Task: estimate the rVV10 result for CuCrBr<sub>4</sub> [P2/m].
Answer: cell parameter a 5.988 Å, unit-cell edge length b 3.726 Å and lattice parameter c 6.684 Å

Task: estimate the DFT-PBEsol result for CsCl-type BeNi (110) (9.1 Å film).
Answer: N(E) within ~0.2 eV of E<sub>F</sub> 0.412 states/eV per atom

Q: What does DFT-PBEsol give for HfTiGe2Si2 [F222]?
A: The N(E) within ~0.2 eV of E<sub>F</sub> is 0.360 states/eV per atom.

Q: What does DFT-PBEsol give for CoPd (001) [C2/m] (13.1 Å film)?
A: The vacuum work function is 4.9 eV.

Q: What does DFT-PBEsol give for rock salt ScN [Fm-3m]?
A: The longitudinal sound speed in the polycrystalline material is 9.979 km s⁻¹, the transverse sound velocity v<sub>t</sub> of the polycrystalline aggregate is 6.173 km s⁻¹ and the elastic Debye temperature θ<sub>D</sub> is 906.4 K.
As measured, it has a Debye temperature of 721 K.

Task: estimate the SevenNet-0 (machine-learned potential) result for Fe5Co2PtNi2 [P4mm].
Answer: isotropic shear modulus μ (Hill approximation) 52.07 GPa, modulus of elasticity (Hill average) 138.1 GPa, C<sub>11</sub> 207.7 GPa, C<sub>12</sub> 68.32 GPa, C<sub>13</sub> 116.2 GPa and C<sub>33</sub> 175.7 GPa

Task: estimate the PBE0 result for a V<sub>B</sub><sup>0</sup> center in calcite-type InBO<sub>3</sub> (40-atom cell) (remark: doubtful).
Answer: calculated largest energy gap near the Fermi level 2.457 eV
Measurements on undoped InBO3 (R-3c) find a band gap of 5.4 eV (powder).

Q: What does DFT-PBEsol give for Y<sub>2</sub>Sc<sub>2</sub>Si<sub>3</sub> (11-20) [P-6m2] (7.1 Å film)?
A: The N(E) within ~0.2 eV of E<sub>F</sub> is 0.886 states/eV per atom.

Q: What does DFT-PBE give for Ge substituting for Sb (next to 1 Al and 3 Ga) in GaAlSb2 [R3m] (1 in 32)?
A: The cell parameter a is 4.387 Å, the lattice parameter c is 21.50 Å, the avg. dopant–NN distance (4 neighbors) is 2.503 Å and the ΔV/V (per-atom volumes) is -0.698 %.

Task: estimate the PW91 result for cubic ZrC.
Answer: N(E) within ~0.4 eV of E<sub>F</sub> 0.159 states/eV per atom

Task: estimate the DFT-PBE result for ZrTa (010) [Cmmm] (14.3 Å film).
Answer: total DOS at the Fermi energy 1.524 states/eV per atom

Q: What does PET-OMat-S (machine-learned potential) give for a V<sub>Sr</sub><sup>0</sup> center in SrPd<sub>3</sub>O<sub>4</sub> [Pm-3n] (32-atom cell, from the pure elements)?
A: The defect formation enthalpy ΔH<sub>f</sub> is 6.4 eV.